Computed values

Ba3NbO8Ta [R3m, No. 160]; DFT (r2SCAN); heat of formation -3.20 eV per atom
Fe2Y3Zn [P4/mmm, No. 123]; HISS (remark: doubtful; without LO-TO splitting); highest phonon wavenumber at q = 0 (without LO–TO splitting) 186 cm⁻¹
L10 MnNi [P4/mmm]; DFT-LDA; DOS within ~0.2 eV of E_F 0.974 states/eV per atom; mean Fermi velocity ⟨v_F⟩ 3.068 10⁵ m/s; spin polarization near the Fermi level -39.40 %; max. atomic spin moment m_s 3.270 μ_B
CoNi5Ru4 [P2/m, No. 10]; DFT (r2SCAN) (remark: doubtful); G_Hill 120.7 GPa; Young's modulus (Voigt–Reuss–Hill average) 311.1 GPa; Γ-point frequency of the computational cell's topmost phonon branch 279.3 cm⁻¹; energy relative to the composition-weighted average of Ru2Co3 and Ru2Ni3 in their R-3m forms -2.737 meV atom⁻¹; Poisson's ratio (Voigt–Reuss–Hill average) 0.288; longitudinal sound speed in the polycrystalline material 6.244 km/s
AlInSe2 [C2/c, No. 15]; DFT (PBEsol); incompressibility 21 GPa
AlCaGeH [P3m1, No. 156]; SevenNet-l3i5 (machine-learned potential); incompressibility 47 GPa
Al2HfNi4Zr [P-6m2, No. 187]; PET-OMat-S (machine-learned potential) (remark: without LO-TO splitting); highest phonon wavenumber at q = 0 (without LO–TO splitting) 351 cm⁻¹
B1 potassium fluoride, ε_biax = +1.6% in the (111) plane; DFT (r2SCAN); calculated E_g 6.81 eV; vs expt.: unstrained KF (Fm-3m): band gap = 10.8 eV
Cu2Sn2Sr [C2/m, No. 12], under uniaxial strain of +1% in the [001] direction; r2SCAN+D3(BJ); cell volume per atom 21.9 A^3/atom
Cl6GeKTl [F-43m, No. 216]; LDA+SOC (remark: doubtful); directionally averaged hole effective mass (harmonic mean) 1.194 m0
Mo2NiRh [Pmm2, No. 25]; PET-OMat-S (machine-learned potential); minimum optical phonon frequency ω_min at the Γ point (imaginary modes negative) 109.5 cm⁻¹
MnFeB2 [Amm2], +4.5% biaxial strain in the (001) plane; DFT (r2SCAN); net spin moment 1.15 μ_B/atom; vs expt.: unstrained MnFeB2 (alloy, Pnma): saturation moment per atom = 0.6816 μB (magnetometry)
InPd6Sn [Fm-3m, No. 225]; GAM; cell volume per atom 17.0 A^3/atom
AgInSn [P63mc, No. 186]; DFT (PBEsol); minimum optical phonon frequency ω_min at the Γ point (imaginary modes negative) 44.12 cm⁻¹
As2B3Sb [I-4m2, No. 119], ε_biax = -1% in the (001) plane; hybrid DFT (HSE06); calculated E_g 1.40 eV
Cd2MgTe4Zn [Cm, No. 8], +3% (010) biaxial strain, out-of-plane dimension fixed; DFT (r2SCAN) (remark: doubtful); average electronic part of the relative permittivity 6.952; directionally averaged long-wavelength refractive index 2.637